Calculated properties

titanium lead tantalum oxide (TiPb2TaO6) (Fm-3m) was studied in r2SCAN, where its density of electronic states g(E) within roughly 0.2 eV on either side of the Fermi level equals 0.298 states/eV per atom. CHfN2Zr2 (P3m1) was studied in AM05, where its density of electronic states g(E) within roughly 0.2 eV on either side of the Fermi level equals 0.288 states/eV per atom. L10 CoPt (P4/mmm) was studied in AM05, where its density of electronic states g(E) within roughly 0.2 eV on either side of the Fermi level equals 1.115 states/eV per atom, its average band velocity magnitude at EF equals 3.946 10⁵ m/s, its spin polarization near the Fermi level equals -61.59 % and its maximum atom-resolved spin moment equals 1.814 Bohr magnetons. In the lab, it shows an ordered moment of 1.7 μB (for Co, on a powder). hafnium zirconium nickel silicide (HfZrNi2Si4) (Pm) (+3% biaxial strain in the (001) plane, other dimensions held) was studied in LDA, where its density of electronic states g(E) within roughly 0.2 eV on either side of the Fermi level equals 0.317 states/eV per atom and its mean in-plane stress σ∥ (positive = tensile) equals 10.24 GPa. ZrS (P-6m2) (on the lattice of TiS) was studied in PBEsol, where its density of electronic states g(E) within roughly 0.2 eV on either side of the Fermi level equals 0.177 states/eV per atom and its average band velocity magnitude at EF equals 2.898 10⁵ m/s. Within PBE, hafnium zirconium nickel phosphide (HfZrNiP) (P21/m) is found to have a density of electronic states g(E) within roughly 0.2 eV on either side of the Fermi level of 0.732 states/eV per atom. Mn3Sn intermetallic (I4/mmm) was studied in PBEsol, where its density of electronic states g(E) within roughly 0.2 eV on either side of the Fermi level equals 0.621 states/eV per atom, its average band velocity magnitude at EF equals 2.592 10⁵ m/s, its spin polarization near the Fermi level equals -66.53 % and its maximum atom-resolved spin moment equals 2.961 Bohr magnetons. Experiment gives Mn3Sn (P63/mmc) an ordered moment of 2.54 μB (single crystal, for Mn, single-crystal neutron diffraction at 300 K). Within PBEsol, Mo2Co2Ni intermetallic (I4/mmm) (+2.25% biaxial strain in the (110) plane, other dimensions held) is found to have a density of electronic states g(E) within roughly 0.2 eV on either side of the Fermi level of 1.162 states/eV per atom, a spin polarization near the Fermi level of -56.59 %, a maximum atom-resolved spin moment of 1.174 Bohr magnetons, a strain-induced change in total energy of 18.98 meV per atom and a mean in-plane stress σ∥ (positive = tensile) of 10.32 GPa. Within LDA, C3Pb4Si (P3m1) (at 2 GPa) is found to have a density of electronic states g(E) within roughly 0.2 eV on either side of the Fermi level of 0.259 states/eV per atom. Within PBEsol, Fe2PtNi (Pmmm) (-1.6% biaxial strain in the (010) plane) is found to have a density of electronic states g(E) within roughly 0.2 eV on either side of the Fermi level of 0.642 states/eV per atom, an average band velocity magnitude at EF of 3.974 10⁵ m/s, a spin polarization near the Fermi level of -33.76 %, a maximum atom-resolved spin moment of 2.643 Bohr magnetons and a mean in-plane stress σ∥ (positive = tensile) of -5.908 GPa. Within PBEsol, vanadium gallium silicide (V6GaSi) (Pm-3) (-3% biaxial strain in the (001) plane) is found to have a density of electronic states g(E) within roughly 0.2 eV on either side of the Fermi level of 1.309 states/eV per atom and a mean in-plane stress σ∥ (positive = tensile) of -10.39 GPa. Within PBEsol, C15 ZrV2 (Fd-3m) (-0.5% biaxial strain in the (110) plane) is found to have a density of electronic states g(E) within roughly 0.2 eV on either side of the Fermi level of 1.846 states/eV per atom, a strain-induced change in total energy of 0.185 meV per atom and a mean in-plane stress σ∥ (positive = tensile) of -0.415 GPa. Within PBEsol, CGe2SnZr2 (I-4m2) is found to have a density of electronic states g(E) within roughly 0.2 eV on either side of the Fermi level of 0.425 states/eV per atom. strontium zirconium niobium oxide (Sr2ZrNbO6) (P4/mmm) (on the lattice of Sr2ZrMnO6) was studied in AM05, where its density of electronic states g(E) within roughly 0.2 eV on either side of the Fermi level equals 0.169 states/eV per atom. Within r2SCAN, an isolated sheet of GeInScTe4 is found to have a density of electronic states g(E) within roughly 0.2 eV on either side of the Fermi level of 0.358 states/eV per atom. WC-type chromium monocarbide (P-6m2) was studied in LDA (VWN), where its density of electronic states g(E) within roughly 0.2 eV on either side of the Fermi level equals 0.315 states/eV per atom and its average band velocity magnitude at EF equals 3.826 10⁵ m/s. Within LDA, AsCuGe (F-43m) is found to have a density of electronic states g(E) within roughly 0.2 eV on either side of the Fermi level of 0.228 states/eV per atom, an average band velocity magnitude at EF of 5.279 10⁵ m/s, a Hill shear modulus of 26.62 GPa, an isotropic Young's modulus in the Voigt–Reuss–Hill (VRH) scheme of 73.60 GPa, a c11 of 158.2 GPa and a c12 of 77.02 GPa. Within RPBE, TaNbC2 (P4/mmm) is found to have a density of electronic states g(E) within roughly 0.2 eV on either side of the Fermi level of 0.343 states/eV per atom and an average band velocity magnitude at EF of 8.379 10⁵ m/s. AuNiSn2 (P-3m1) (on the lattice of PdNiSn2) was studied in PBEsol, where its density of electronic states g(E) within roughly 0.2 eV on either side of the Fermi level equals 0.400 states/eV per atom and its average band velocity magnitude at EF equals 7.955 10⁵ m/s. potassium bismuth ruthenium oxide (KBiRu2O6) (Imm2) (-1.5% uniaxial strain along [001]) was studied in PBEsol, where its density of electronic states g(E) within roughly 0.2 eV on either side of the Fermi level equals 0.600 states/eV per atom, its spin polarization near the Fermi level equals -13.90 % and its maximum atom-resolved spin moment equals 0.977 Bohr magnetons. Within LDA, lead strontium iridium oxide (Pb2SrIrO6) (Fm-3m) (at 12 GPa) is found to have a density of electronic states g(E) within roughly 0.2 eV on either side of the Fermi level of 0.517 states/eV per atom. Within PBE, CoOSSr (Pmmm) is found to have a density of electronic states g(E) within roughly 0.2 eV on either side of the Fermi level of 0.675 states/eV per atom, an average band velocity magnitude at EF of 3.256 10⁵ m/s, a spin polarization near the Fermi level of -76.49 % and a maximum atom-resolved spin moment of 1.829 Bohr magnetons. Within PBEsol, NiAs-type CuSn (at 6 GPa) is found to have a density of electronic states g(E) within roughly 0.2 eV on either side of the Fermi level of 0.310 states/eV per atom, an average band velocity magnitude at EF of 11.70 10⁵ m/s, a Drude plasma energy ħω_p averaged over directions of 8.379 eV, a Drude plasma frequency for light polarized in the basal plane of 8.737 eV, a bare c-axis plasma frequency ωp,c of 7.614 eV and a mean ρ0 × λ over crystal directions of 8.825 10⁻¹⁶ Ω m². Within PBE, an isolated sheet of niobium tungsten sulfide (NbWS4) (+2.4% biaxial strain in its plane) is found to have a density of electronic states g(E) within roughly 0.2 eV on either side of the Fermi level of 0.415 states/eV per atom, a strain-induced change in total energy of 15.74 meV per atom and a mean in-plane stress (σxx + σyy)/2 (negative in compression) of 3.420 N/m. Within PBE, BaPd2Bi2 intermetallic (P4/mmm) is found to have a density of electronic states g(E) within roughly 0.2 eV on either side of the Fermi level of 0.510 states/eV per atom. Within r2SCAN, lead bismuth vanadium oxide (Pb2BiVO6) (P4/mmm) (remark: not the ground state) is found to have a density of electronic states g(E) within roughly 0.2 eV on either side of the Fermi level of 0.080 states/eV per atom, a spin polarization near the Fermi level of 43.18 % and a maximum atom-resolved spin moment of 1.020 Bohr magnetons. Within PBEsol, tetragonal monostrontium ruthenate (I4/mcm) (+1.5% uniaxial strain along [100]) is found to have a density of electronic states g(E) within roughly 0.2 eV on either side of the Fermi level of 0.552 states/eV per atom, a spin polarization near the Fermi level of -20.18 %, a maximum atom-resolved spin moment of 0.849 Bohr magnetons, a strain-induced change in total energy of 1.496 meV per atom and a uniaxial stress σ (positive in tension) of 2.756 GPa. Experiment gives unstrained SrRuO3 (perovskite, Pnma) an ordered moment of 1.4 μB (for Ru, neutron diffraction). Within LDA, PtCu5 intermetallic (C2/m) is found to have a density of electronic states g(E) within roughly 0.2 eV on either side of the Fermi level of 0.318 states/eV per atom. Within PBE+D3, Na5Sr2Bi3 (I4/mmm) is found to have a density of electronic states g(E) within roughly 0.2 eV on either side of the Fermi level of 0.027 states/eV per atom. Within LDA, 1T-titanium(IV) selenide (at 2 GPa) is found to have a density of electronic states g(E) within roughly 0.2 eV on either side of the Fermi level of 0.324 states/eV per atom and an average band velocity magnitude at EF of 4.003 10⁵ m/s. Mo2Zr Laves phase was studied in PBE, where its density of electronic states g(E) within roughly 0.2 eV on either side of the Fermi level equals 0.569 states/eV per atom. ZrWN2 (P-6m2) was studied in PBEsol, where its density of electronic states g(E) within roughly 0.2 eV on either side of the Fermi level equals 0.209 states/eV per atom and its average band velocity magnitude at EF equals 2.838 10⁵ m/s.